{"compound": "GeSi7", "space_group": "#8", "system": "Mg-for-Si substitution (Mg_{Si}) (site 3 of 7), doped with 3.57% magnesium", "method": "GFN1-xTB (tight binding)", "remark": "doubtful", "calculated widest gap near the Fermi level [eV]": 0.280}
{"compound": "CuO8P2Zn2", "space_group": "#2", "method": "DD-r2SCANH", "remark": "doubtful", "calculated widest gap near the Fermi level [eV]": 5.633}
{"compound": "Ge3Se8Sn", "space_group": "#5", "method": "GGA-PBEsol", "calculated widest gap near the Fermi level [eV]": 1.255, "calculated gap between filled and empty levels [eV]": 1.255}
{"compound": "GeO4Sr2", "space_group": "#14", "system": "Bi-for-Sr substitution (Bi_{Sr}) (8-fold site), on 1 of 8 sublattice sites", "method": "HSE", "calculated widest gap near the Fermi level [eV]": 2.804, "calculated gap between filled and empty levels [eV]": 1.631, "net spin moment of the cell [μB]": 1}
{"compound": "Br2PtSe2", "system": "two-dimensional structure", "method": "HISS", "calculated widest gap near the Fermi level [eV]": 1.577, "calculated gap between filled and empty levels [eV]": 1.577}
{"compound": "Cd2SnSiO6", "space_group": "R3", "method": "r2SCAN+D3(BJ)", "calculated widest gap near the Fermi level [eV]": 2.384, "calculated gap between filled and empty levels [eV]": 2.384}
{"compound": "Ti3Si5C8", "space_group": "Pm", "system": "Ge substituting for C (site 3 of 8), 1 in 16", "method": "revPBE0", "calculated widest gap near the Fermi level [eV]": 1.725, "calculated gap between filled and empty levels [eV]": 1.725}
{"compound": "chalcopyrite-type P2SiZn", "system": "Ni-for-Zn substitution (Ni_{Zn}), on 1 of 8 sublattice sites", "method": "HSE", "remark": "doubtful", "calculated widest gap near the Fermi level [eV]": 0.826, "expt.": "undoped P2SiZn (I-42d): band gap = 2.13 eV (77 K, pseudodirect, possibly indirect or defect-related; E perpendicular to c, absorption)"}
{"compound": "BaH4O4P2", "space_group": "#68", "system": "neutral H vacancy (V_{H}), 44-atom host supercell", "method": "DFT-LDA", "remark": "doubtful", "calculated widest gap near the Fermi level [eV]": 2.095}
{"compound": "YAgS2", "space_group": "P-421m", "system": "neutral S vacancy, 32-atom cell", "method": "DD-PBE0", "calculated widest gap near the Fermi level [eV]": 2.445, "calculated gap between filled and empty levels [eV]": 2.445}
{"compound": "U2SiGeO7N", "space_group": "P1", "system": "far pair", "method": "PBEsol+U+D3(BJ)", "remark": "doubtful", "calculated widest gap near the Fermi level [eV]": 0.827}
{"compound": "Cd4SSe3", "space_group": "Pm", "method": "HSE", "calculated widest gap near the Fermi level [eV]": 1.630, "calculated gap between filled and empty levels [eV]": 1.630}
{"compound": "chalcopyrite CuGaTe2", "system": "Al-for-Ga substitution (Al_{Ga}), on 1 of 10 sublattice sites", "method": "DFT-LDA", "calculated widest gap near the Fermi level [eV]": 0.221, "calculated gap between filled and empty levels [eV]": 0.221, "expt.": "undoped CuGaTe2 (I-42d): band gap = 1.24 eV (at about 300 K)"}
{"compound": "Cd3SeTe3Zn", "space_group": "#25", "system": "Ga-for-Cd substitution (Ga_{Cd}) (next to 1 Se and 3 Te), on 1 of 12 sublattice sites", "method": "GGA-PBEsol", "calculated widest gap near the Fermi level [eV]": 0.464, "calculated gap between filled and empty levels [eV]": 0.000}
{"compound": "Cd3MgS3Se", "space_group": "#156", "system": "neutral Cd vacancy (V_{Cd}) (site 3 of 3), 32-atom host supercell", "method": "SCAN0", "remark": "doubtful: the moment doesn't fit the electron count, so bands are partly filled on this k-mesh", "calculated widest gap near the Fermi level [eV]": 1.682, "calculated gap between filled and empty levels [eV]": 0.000, "net spin moment of the cell [μB]": 1, "largest spin moment on one atom [μB]": 0.231}
{"compound": "Li5ReO6", "space_group": "C2/m", "system": "Pb substituting for Li (site 1 of 3), 1 in 20", "method": "HSE", "calculated widest gap near the Fermi level [eV]": 1.389, "calculated gap between filled and empty levels [eV]": 1.000, "net spin moment of the cell [μB]": 1, "largest spin moment on one atom [μB]": 0.365}